Calculated properties

- Au1 Bi1 Li2 [F-43m], at 7.5 GPa: GGA-PBE N(E) within ~0.2 eV of EF 0.107 states/eV per atom
- Ba2ZrTiO6 [Amm2]: GGA-PBEsol mean atomic volume 13.9 Å3/atom
- Cd1 Mg3 O4 [Cm]: MACE-MPA-0 (machine-learned potential) incompressibility 108 GPa
- copper monoxide (CuO) [Fm-3m]: GGA-PBE mean atomic volume 9.6 Å3/atom [measured: CuO (C2/c): volume 10.13 Å³/atom (diffraction)]
- Ge2 Si1 Sn1 [P-4m2], +1.2% uniaxial strain along [001]: r²SCAN mean atomic volume 24.9 Å3/atom
- RbCdCoF5 [Imma]: PBE+U unit-cell parameter a 6.413 Å, b 7.711 Å, c lattice constant 11.54 Å
- manganese monotelluride (MnTe) [P6_3/mmc], at 3 GPa: GGA-PBEsol (remark: doubtful) N(E) within ~0.2 eV of EF 0.508 states/eV per atom
- Hf1 S2 Se2 W1 [Pm]: PBE+D3(BJ) enthalpy of formation -0.93 eV/atom
- Ag3 Bi2 Cu3 [Pmm2]: optB88-vdW N(E) within ~0.2 eV of EF 0.398 states/eV per atom
- Ag1 Co1 Cu3 [I4mm]: EAM (force field) mean atomic volume 13.1 Å3/atom
- Al1 As5 Ga6 P2 [Cm]: HSE06@PBE (remark: doubtful: the k-mesh, or the interpolation on it, may be too coarse) computed direct band gap 1.479 eV
- Fe3 Ni2 [C2/m], -2.25% uniaxial strain along [001]: GGA-PBEsol mean atomic volume 10.7 Å3/atom
- C2 Ga1 V1 [R3m]: AM05 computed energy gap 0.53 eV
- Bi2 K3 Li3 [P-6m2]: MACE-MPA-0 (machine-learned potential) enthalpy of formation -0.27 eV/atom
- S1 Se2 Te3 Zr3, freestanding sheet: LDA (remark: doubtful) N(E) within ~0.2 eV of EF 0.257 states/eV per atom
- Ba2HgZnO4 [P4/mmm]: GGA-PBE polycrystalline shear modulus in the Voigt-Reuss-Hill approximation 22.31 GPa, isotropic Young's modulus in the Voigt–Reuss–Hill (VRH) scheme 58.44 GPa, C11 101.7 GPa, C12 48.26 GPa, C13 22.49 GPa, C33 80.92 GPa
- Cr1 N5 Nb4 [C2/m]: GGA-PBE computed energy gap 0.00 eV
- Hf1 O7 Si1 Y2 [Cm], -0.5% uniaxial strain along [001]: PBE0@PBE computed direct band gap 7.350 eV
- Ca3 S1 Si1 [Pm-3m]: AM05 enthalpy of formation -0.88 eV/atom
- hcp elemental magnesium [P6_3/mmc], +3% biaxial strain in the (10-10) plane, other dimensions held: r²SCAN lowest zone-centre optic mode frequency (negative when imaginary) 120.7 cm^-1
- C4 Cr1 Ti2 Zr1 [C2/m], +0.5% biaxial strain in the (001) plane: GGA-PBEsol N(E) within ~0.2 eV of EF 0.436 states/eV per atom, spin polarisation in the vicinity of the Fermi level 42.62 %, maximum site-projected spin moment 1.309 Bohr magnetons, E_strain 0.747 meV atom⁻¹, mean biaxial stress (tension positive) 2.582 GPa
- rock salt lanthanum monoarsenide, -3% biaxial strain in the (001) plane: GGA-PBEsol E_strain 33.68 meV atom⁻¹, mean biaxial stress (tension positive) -6.733 GPa
- Pb1 Si6 Sn1 [R3m]: PBE0 computed energy gap 0.60 eV
- Ge1 Nb3 Ni3 Si2 Sn1 [Pm]: PET-OMat-S (machine-learned potential) polycrystalline shear modulus in the Voigt-Reuss-Hill approximation 53.17 GPa, isotropic Young's modulus in the Voigt–Reuss–Hill (VRH) scheme 142.6 GPa, Poisson's ratio (Voigt–Reuss–Hill average) 0.341, vL (polycrystal) 5.472 km/s, vt (polycrystal) 2.689 km/s, Debye temperature ΘD from the average sound velocity 357.8 K
- F12 Fe3 K2 Sn1 [C2/m]: PBE+U total magnetic moment per atom 0.22 μB per atom
- Mo1 Nb1 S4, freestanding sheet, +1% biaxial strain in its plane: GGA-PBE N(E) within ~0.2 eV of EF 0.459 states/eV per atom, E_strain 2.437 meV atom⁻¹, average in-plane stress (tensile positive) 1.406 N/m
- dinickel boride (Ni2B) [I4/mcm]: GGA-PBE (remark: doubtful: it includes the strain energy of another functional's geometry) enthalpy of formation -0.28 eV/atom [measured: formation enthalpy -63.8 kJ/mol, or -0.22 eV/atom (tetragonal, 298 K)]
- SnFCl [P4/nmm]: WC computed direct band gap 2.723 eV
- C15 HfW2 [Fd-3m]: GGA-PBEsol enthalpy of formation -0.16 eV/atom
- Mg4CdZnAs4 [Pm], -1.5% biaxial strain in the (100) plane: GLLB-SC computed energy gap 1.10 eV
- Al1 Co1 Ru1 [Cmcm], +3% biaxial strain in the (001) plane, other dimensions held: GGA-PBEsol N(E) within ~0.2 eV of EF 0.930 states/eV per atom, spin polarisation in the vicinity of the Fermi level -24.07 %, maximum site-projected spin moment 1.637 Bohr magnetons, mean biaxial stress (tension positive) 12.18 GPa
- Sn1 Te6 Ti1 Zr1, freestanding sheet: r²SCAN+rVV10 work function Φ 5.25 eV